Simulation summary

Compound & Symmetry & Theory & V/N [Å^3/atom] & expt. \\
\hline
triclinic Hf₂MoO₇ & P1̄ & r2SCAN+rVV10 & 11.9 & - \\
tetragonal Nb₃Ge₅ & P4̄2₁m & r²SCAN & 16.7 & - \\
monoclinic CoZnB & C2/m & r²SCAN & 9.9 & - \\
trigonal BaTiP₂ & P3̄m1 & r²SCAN & 23.3 & - \\
triclinic GaSb₃O₆ & P1̄ & r²SCAN & 16.6 & - \\
trigonal Ta₂Zn₄N & P3 & r²SCAN & 13.8 & - \\
NiGeO3 & Pna21 & r2SCAN+U & 10.4 & - \\
monoclinic Cu₂O₂(SeO₄) & C2 & r2SCAN+rVV10 & 11.0 & - \\
tetragonal Ni₄Pd₇Zn & P4/mmm & r²SCAN & 13.5 & - \\
Zn3VO5 & Cmcm & r2SCAN+U & 11.4 & - \\
triclinic BaHfSnTe₅ & P1 & r²SCAN & 36.1 & - \\
rhombohedral FrDy₂AlO₅ & R32 & r2SCAN+rVV10 & 15.4 & - \\
Y2NiSnSe6 & P21/m & r2SCAN+rVV10 & 22.6 & - \\
orthorhombic Mn₂Co₄B₃ & Pmma & r²SCAN & 9.2 & - \\
sillimanite (Al₂SiO₅) & - & r²SCAN & 10.4 & volume = 10.35 Å³/atom (diffraction) \\
trigonal HfTiTa₄Nb₄Se₁₆ & P3m1 & optB88-vdW & 21.3 & - \\
orthorhombic In₃NbS₆ & Imm2 & r2SCAN+rVV10 & 22.2 & - \\
Zn3O2 & Pmc21 & r²SCAN & 12.5 & - \\
orthorhombic MgSc₂S₄ & Pbam & r²SCAN & 19.3 & MgSc2S4 (Fd-3m): volume = 21.43 Å³/atom (diffraction) \\
In2CrTe6 & P-1 & r2SCAN+rVV10 & 32.5 & - \\
orthorhombic Ag₅Au₃Si₂ & Cmcm & r²SCAN & 18.2 & - \\
monoclinic SiO & C2 & r²SCAN & 15.2 & - \\
orthorhombic CoSc₂ZrO₆ & Ibca & r2SCAN+U & 11.9 & - \\
monoclinic Co₃WN₅ & Cm & r²SCAN & 10.3 & - \\
Rh2SbTe6 & R-3 & r2SCAN+rVV10 & 26.3 & - \\
triclinic Mn₂SnGe & P1 & r²SCAN & 17.8 & - \\
tetragonal LiBa₂InO₄ & I4̄ & r2SCANh & 16.7 & - \\
InAlSn & Imm2 & r²SCAN & 23.8 & - \\
orthorhombic Sr₂YbH₂Cl₂F₂ & Cmce & r²SCAN & 17.6 & - \\
monoclinic Fe₂TeSe₃ & Pm & r2SCAN+rVV10 & 17.5 & - \\
orthorhombic Zr₂GeN₄ & Pnma & r²SCAN & 11.2 & - \\
orthorhombic CdBeO₂ & Pca2₁ & r²SCAN & 10.0 & - \\